Simulation summary

With GGA-PBEsol, we obtain for GaInTe2 (R-3m, #166) an a-axis length of 4.218 Å, a lattice parameter c of 20.88 Å, a crystallographic density D_x of 6.809 g/cm^3, a mean nearest-neighbour (NN) spacing of 2.969 Å and a shortest interatomic distance d_min of 2.944 Å. Calculations on AlNiRuTa (P4mm, #99) with GGA-PBEsol yield an a-axis length of 2.992 Å, a lattice parameter c of 6.151 Å, a crystallographic density D_x of 11.09 g/cm^3, a mean nearest-neighbour (NN) spacing of 2.575 Å and a shortest interatomic distance d_min of 2.518 Å. With GGA-PBE, we obtain for IrNiSi2 (Pmc21) an a-axis length of 3.300 Å, a lattice constant b of 5.979 Å, a lattice parameter c of 5.432 Å, a crystallographic density D_x of 9.517 g/cm^3, a mean nearest-neighbour (NN) spacing of 2.345 Å and a shortest interatomic distance d_min of 2.320 Å. Calculations on nitrogen on the carbon site in ZrCu2MgC2 (P4/mmm, #123) (25% N) with GGA-PBE yield an a-axis length of 4.590 Å, a lattice parameter c of 3.794 Å, a mean dopant-site bond length (CN = 2) of 1.919 Å and a relative change in mean atomic volume of -1.459 %. With GGA-PBE, we obtain for Mn substituting for V in TiVO3 (R-3) (1 in 8) an a-axis length of 5.067 Å, a lattice parameter c of 14.10 Å, a mean dopant-site bond length (CN = 6) of 2.141 Å and a relative change in mean atomic volume of 0.566 %. With DFT-LDA, we obtain for chlorine on the carbon site (next to 4 Ti and 2 W) in Ti5WC6 (P-1, #2) (1 in 18) an a-axis length of 3.053 Å, a lattice constant b of 6.121 Å, a lattice parameter c of 6.789 Å, a mean dopant-site bond length (CN = 6) of 2.378 Å and a relative change in mean atomic volume of 3.250 %. With GGA-PBE, we obtain for niobium on the titanium site in TiHf3N2 (Cc, #9) (1 in 6) an a-axis length of 6.390 Å, a lattice constant b of 10.82 Å, a lattice parameter c of 6.055 Å, a mean dopant-site bond length (CN = 3) of 2.200 Å and a relative change in mean atomic volume of 0.183 %. With GGA-PBEsol, we obtain for boron on the silicon site (site 8 of 8) in GeSi2 (Cm, #8) (1 in 16) an a-axis length of 20.08 Å, a lattice constant b of 3.845 Å, a lattice parameter c of 6.662 Å, a mean dopant-site bond length (CN = 4) of 2.104 Å and a relative change in mean atomic volume of -3.716 %. Calculations on Zn substituting for In in Mo3InTe3 (P63/m) (1 in 4) with GGA-PBEsol yield an a-axis length of 9.248 Å, a lattice parameter c of 4.571 Å, a mean dopant-site bond length (CN = 9) of 3.440 Å and a relative change in mean atomic volume of -1.384 %. Calculations on LuBi2O4Cl (P4/mmm) with GGA-PBE yield an a-axis length of 3.855 Å and a lattice parameter c of 9.040 Å. In experiments on it, a = 3.823, c = 8.856 Å (diffraction). Calculations on SnInCuO4 (Imma, #74) with r2SCAN meta-GGA yield an a-axis length of 6.077 Å, a lattice constant b of 6.421 Å, a lattice parameter c of 9.186 Å, a crystallographic density D_x of 6.691 g/cm^3, a mean nearest-neighbour (NN) spacing of 2.060 Å and a mean bond length at the Sn site for 4-fold coordination of 2.033 Å. With GGA-PBEsol, we obtain for aluminum on the lead site in Ti3PbO8 (Cmmm, #65) (1 in 4) an a-axis length of 6.571 Å, a lattice constant b of 6.588 Å, a lattice parameter c of 6.054 Å, a mean dopant-site bond length (CN = 6) of 1.947 Å and a relative change in mean atomic volume of -2.624 %. With GGA-PBEsol, we obtain for GeSiO4 (C2, #5) an a-axis length of 8.911 Å, a lattice constant b of 5.044 Å and a lattice parameter c of 8.420 Å. With GGA-PBEsol, we obtain for CsRbNiF6 (F-43m) an a-axis length of 8.665 Å. With PBE+D3(BJ), we obtain for SnHfS2Se2 (Pm, #6) an a-axis length of 5.985 Å, a lattice constant b of 3.667 Å, a lattice parameter c of 6.542 Å, a crystallographic density D_x of 6.006 g/cm^3, a mean nearest-neighbour (NN) spacing of 2.579 Å and a cell angle beta (conventional cell) of 90.90 deg. With GGA-PBEsol, we obtain for Li2La2Ge3 (Cmcm) an a-axis length of 4.496 Å, a lattice constant b of 18.83 Å, a lattice parameter c of 6.939 Å, a crystallographic density D_x of 5.762 g/cm^3, a mean nearest-neighbour (NN) spacing of 2.729 Å and a mean bond length at the Ge site for 3-fold coordination of 2.573 Å. When it is measured, a = 4.531, b = 19.001, c = 7.008 Å (200 K, diffraction, on the paper's own axes). With GGA-PBEsol, we obtain for nitrogen on the sulfur site (site 4 of 8) in LiNa3S4 (P3m1, #156) (4.17% N) an a-axis length of 4.327 Å, a lattice parameter c of 19.82 Å, a ⟨d_NN⟩ at the dopant site of 1.684 Å and a relative change in mean atomic volume of -1.440 %. Calculations on BiAs (R3m, #160) with GGA-PBEsol yield an a-axis length of 4.180 Å, a lattice parameter c of 10.80 Å, a crystallographic density D_x of 8.656 g/cm^3, a mean nearest-neighbour (NN) spacing of 2.827 Å and a mean bond length at the As site for 6-fold coordination of 3.022 Å. With r2SCAN meta-GGA, we obtain for Al2Ga3AsSb4 (Imm2, #44) an a-axis length of 4.287 Å, a lattice constant b of 4.292 Å, a lattice parameter c of 30.18 Å, a crystallographic density D_x of 4.934 g/cm^3, a mean nearest-neighbour (NN) spacing of 2.609 Å and a mean bond length at the Ga site for 4-fold coordination of 2.625 Å. Calculations on Rb4GeS4 (P-43m, #215) with GGA-PBEsol yield an a-axis length of 6.561 Å. Calculations on bismuth on the tin site (site 3 of 5) in Sn5Si9 (Cm, #8) (1 in 15) with GGA-PBE yield an a-axis length of 7.240 Å, a lattice constant b of 4.176 Å, a lattice parameter c of 24.11 Å, a mean dopant-site bond length (CN = 4) of 2.783 Å and a relative change in mean atomic volume of 0.894 %. Calculations on TaS2 (R-3m, #166) with PBE+D3(BJ) yield an a-axis length of 3.328 Å and a lattice parameter c of 35.20 Å. Measurements on TaS2 (R-3m) find a = 3.34, c = 35.94 Å (delta). Calculations on Al2AsP (P-4m2, #115) with GGA-PBE yield an a-axis length of 3.975 Å and a lattice parameter c of 5.620 Å. Calculations on Zn5SSe4 (Cm) with GGA-PBE yield an a-axis length of 6.955 Å, a lattice constant b of 4.016 Å and a lattice parameter c of 16.56 Å.